Computed values

compound; space group; case; theory; remark; result; measured
Lu2NiO4; Cmc21; -; r2SCAN+U; -; "density ρ 9.61 g/cm3; energy relative to competing phases 112 meV atom⁻¹"; -
Ca2AsI; Fd-3m; -; HSE; -; V/N 31 Å³/atom; Ca2AsI (R-3m): volume = 31.10 Å³/atom (diffraction)
Zr6MnBi2; P-62m; -; r²SCAN; -; V/N 23 Å³/atom; -
Al2B; I4/m; -; r²SCAN; -; "density ρ 3.00 g/cm3; energy relative to competing phases 250 meV atom⁻¹; cohesive energy 4.24 eV atom⁻¹; DOS at the Fermi level 0.31 per eV per atom"; -
HfZnP; P4/nmm; -; r2SCAN+rVV10; -; V/N 16 Å³/atom; -
Na2TeO4; Pbcn; -; HSE; -; calculated electronic band gap 3.9 eV; -
LaSbSe; C2/m; -; r2SCAN+rVV10; -; K_0 68 GPa; -
PdC; P-1; -; r2SCAN+rVV10; -; ΔH_f 0.1 eV atom⁻¹; -
NdMnAsTe(001); Pmmn; -; r2SCAN+rVV10; 4f levels left out; ionization potential 5.5 eV; -
LaNbV2Se5; P1; -; r2SCAN+rVV10; -; "density ρ 6.22 g/cm3; energy relative to competing phases 88 meV atom⁻¹; cohesive energy 5.17 eV atom⁻¹; DOS at the Fermi level 0.23 per eV per atom"; -
Ba4Sb2Se(112); I-42d; -; r2SCAN+rVV10; -; surface energy γ 0.6 J m-2; -
Sr4CoFeN4; Cm; -; r²SCAN; -; "site magnetic moment (max.) 2.46 μ_B; J_s 0.00 T; energy of the lowest non-ferromagnetic order relative to the ferromagnetic state -179 meV per magnetic atom"; -
SnTa4WO14; Cc; non-spin-polarized; r2SCAN+rVV10; -; V/N 12 Å³/atom; -
Fe2CoBe7Al2; R-3m; -; r²SCAN; -; "site magnetic moment (max.) 2.36 μ_B; J_s 0.40 T; absolute value of the spin polarization at E_F 8 %; energy of the lowest non-ferromagnetic order relative to the ferromagnetic state 13 meV per magnetic atom"; -
MgRu2O6; P42/mnm; -; r²SCAN; -; "site magnetic moment (max.) 1.26 μ_B; J_s 0.00 T; energy of the lowest non-ferromagnetic order relative to the ferromagnetic state -224 meV per magnetic atom"; -
La5Cr5O14(251); C2/c; -; r2SCAN+U; -; ionization potential 3.6 eV; -
LaNb3Ga2B4; P2/c; -; r²SCAN; -; V/N 15 Å³/atom; -
Ti2Ni9Si; R-3m; -; r²SCAN; -; K_0 221 GPa; -
ZnGeSiO5; P21; -; r²SCAN; -; calculated electronic band gap 3.7 eV; -
Ca2Y3Bi3; P63/mcm; -; r2SCAN+rVV10; -; V/N 29 Å³/atom; -
AgSbSe; P21/c; -; r2SCAN+rVV10; -; V/N 25 Å³/atom; -
beta-BeO; -; -; DD-r2SCANH; -; minimum direct energy gap less the fundamental gap with the dielectric-dependent hybrid DD-r²SCANH 0.04 eV; -
W2MoO7; P21; -; r²SCAN; -; ΔH_f -2.2 eV atom⁻¹; -
Sr2ZnGeS5; Pbca; -; r²SCAN; -; V/N 24 Å³/atom; -